Simulation summary

Cu2ZnI4 (I-42m, No. 121), (101) surface, 5.3 Å slab by HSE06 hybrid DFT => computed band gap 3.73 eV [experiment: Cu2ZnI4 (I-42m): band gap = 3.1 eV (film, optical absorption)]
MgY4Zn2Al (R-3m) by r2SCAN meta-GGA => density of states within about 0.2 eV of the Fermi level 0.853 states/eV per atom
Al2MnWO8 (Cmmm, No. 65) by DFT (PBEsol) => mean electron mass 0.96 electron masses
K2BeO2 (P2_1/c, No. 14), (010) surface, 5.7 Å slab by HSE06 hybrid DFT => electron affinity 0.62 eV
Zr6BiSb (Pm-3, No. 200), arsenic replacing bismuth (As(Bi)), 1 out of 4 by r2SCAN-L (remark: doubtful: it includes the strain energy of another functional's geometry) => substitution energy -0.83 eV
LaAuIn (Pnma, No. 62) by r2SCAN meta-GGA => lattice constant a 7.721 Å, lattice constant b 4.827 Å, lattice constant c 8.254 Å, density 9.732 g/cm³, mean distance to the nearest neighbour 2.945 Å, shortest distance between two atoms 2.805 Å
InPbClI2 (Cmcm, No. 63) by DFT-LDA (remark: doubtful: it includes the strain energy of another functional's geometry) => energy of formation -0.94 eV per atom
Ag2Al6AsP3Te4 (Fmm2) by HSE06 hybrid DFT => energy of formation -0.55 eV per atom